formula & symmetry & theory & remark & bulk modulus [GPa] & experiment \\
\hline
Mn3Al2Si3O12 & Ia-3d & PBEsol, Reuss's bound at 300 K, on the crystal relaxed again in that & - & 161 & bulk modulus = 171.8 GPa (garnet, 298 K, adiabatic, Hill average from single-crystal constants, resonance) \\
CsCl-type TlBr & Pm-3m, #221 & BEEF-vdW & - & 16 & bulk modulus = 22.46 GPa \\
CuSe3Br & Pmna, #53 & revPBE & it relaxed far from the starting structure & 13 & - \\
face-centered cubic Rh & - & DFT (LDA) & - & 319 & bulk modulus = 270.4 GPa (measurement temperature between 1 and 300 K) \\
huntite-type GdFe3(BO3)4 & - & PBE+D3, Reuss's bound, as under hydrostatic pressure & D3 may have made this false & 153 & - \\
rhombohedral Sb & - & rev-vdW-DF2 & - & 38 & bulk modulus = 42 GPa (trigonal) \\
rock-salt TiC & - & B3LYP & - & 259 & bulk modulus = 240 GPa \\
FeSiO3 & Pbca & r2SCAN+U, Reuss's bound at 300 K & - & 81 & bulk modulus = 101 GPa (295 K, Voigt-Reuss-Hill average of measured elastic constants) \\
Au & Fm-3m & PBE+D3 & - & 164 & bulk modulus = 167 GPa (fcc, ultrasonic) \\
Cs2AgBiBr6 & Fm-3m & AM05 & - & 22 & bulk modulus = 27.3 GPa \\
rock-salt CaSe & - & rVV10 & - & 50 & bulk modulus = 51 GPa (equation of state) \\
Li2B4O7 & I41cd & HSEsol, Reuss's bound, as under hydrostatic pressure & - & 35 & - \\
rock-salt BaS & Fm-3m & PET-MAD, Reuss's bound at 300 K, on a structure that the potential relaxed and DFT didn't & - & 43 & bulk modulus = 55.1 GPa (powder, isothermal, pressure derivative assumed 5.5, static compression) \\
Cr2O3 & R-3c & DFT-r2SCAN & - & 233 & bulk modulus = 231 GPa (eskolaite, isothermal, high-pressure XRD) \\
rock-salt HfN & Fm-3m & B3LYP & - & 270 & bulk modulus = 306 GPa (rock salt) \\
Tb3Fe5O12 & Ia-3d & BEEF-vdW & - & 144 & - \\